First-principles data

Formula, Symmetry, Case, Functional, Average volume per atom [Å^3/atom], observed
cubic MoCaO3, -, at p = 2 GPa, PET-OMat-S (machine-learned potential), 12.8, MoCaO3 (Pnma) at ambient pressure: volume 11.84 Å³/atom (diffraction)
PtGe2, Pnnm, -, PET-OMat-S (machine-learned potential), 18.2, volume 17.39 Å³/atom (diffraction)
Cd6Te5Se, P31m, +2.4% biaxial strain in the (0001) plane, bond-order (force field), 33.9, -
ordered Hf0.8Zr0.2O2, C2/m, at p = 5 GPa, SevenNet-l3i5 (machine-learned potential), 10.8, -
ordered Si0.75Ge0.25O2, R-3, -, DFT-PBEsol, 7.7, -
beta-CuCl, -, +1.6% [1-100] uniaxial strain, revPBE, 21.7, unstrained CuCl (P63mc): volume 21.25 Å³/atom (diffraction)
CsCl-type RuZr, -, -, DFT-r2SCAN, 17.3, volume 17.21 Å³/atom (diffraction)
Cd2SSe, P3m1, +0.75% uniaxial strain along [0001], DFT-PBEsol, 26.3, -
RbW2O6, Fd-3m, -0.8% biaxial strain in the (001) plane, PET-OMAD-S (machine-learned potential), 15.1, -
HO, P4_12_12, -, SevenNet-l3i5+D3(BJ) (machine-learned potential), 7.7, volume 8.24 Å³/atom (diffraction)
CuCo, P6_3/mmc, "(0001) biaxial strain, ε = +0.5%", MACE-MPA-0 (machine-learned potential), 11.5, -
SnGeSiS6, Cc, at p = 1 GPa, DFT (LDA), 21.7, -
Ta2NbSi6, C222, -0.8% biaxial strain in the (100) plane, DFT-PBE, 14.5, -
Cs2ClBr, R-3m, -, DFT-PBE, 47.3, -
Si5C3Ge2, R3m, -, DFT-PBE, 13.9, -
Cu7Ni, C2/m, "(001) biaxial strain, ε = -1.2%", PET-OMat-S (machine-learned potential), 11.4, -
Cr, Im-3m, -, DFT-r2SCAN, 11.2, volume 11.99 Å³/atom (diffraction)
β-VLi3O4, -, at p = 3 GPa, PET-MAD-S 1.6 (machine-learned potential), 10.1, VLi3O4 (Pmn21) at ambient pressure: volume 10.65 Å³/atom (diffraction)
MoGdC2, Pnma, -, PBE+U, 13.4, -
ordered W0.5Mo0.5O3, P4/mmm, at p = 4 GPa, DFT-PBEsol, 13.5, -
2H-AlN, -, "(0001) biaxial strain, ε = +1.2%", PET-MAD-S 1.6 (machine-learned potential), 10.6, unstrained AlN (P63mc): volume 10.43 Å³/atom (diffraction)
FeSi-type AlPt, -, -, rSCAN, 14.5, -
C54-TiSi2, -, +1.5% [010] uniaxial strain, DFT-PBEsol, 14.0, unstrained TiSi2 (Fddd): volume 14.14 Å³/atom (diffraction)
LiAu3, Pm-3m, -, DFT-r2SCAN, 16.6, volume 15.68 Å³/atom (diffraction)
Al2Li3, R-3m, "(0001) biaxial strain, ε = +1%", PET-MAD-S 1.6 (machine-learned potential), 16.7, -
ZnBeSTe, Cm, "(001) biaxial strain, ε = -0.8%", DFT-PBEsol, 20.1, -
ordered Hf0.5Zr0.5N, P4/mmm, +2% [100] uniaxial strain, rev-vdW-DF2, 11.9, -
ZnSbAsO, P4/nmm, -, DFT (LDA), 16.5, -
Pr2Ni17B3, R-3m, -, DFT-PBE, 12.2, -
Mg6ZnO7, R-3m, -1.2% biaxial strain in the (0001) plane, PET-MAD-S 1.6+D3(BJ) (machine-learned potential), 9.0, -
PbGePAs, R3m, -, MACE-MPA-0+D3(BJ) (machine-learned potential), 28.9, -
CdCrDy4, F-43m, -, DFT-PBE, 26.7, -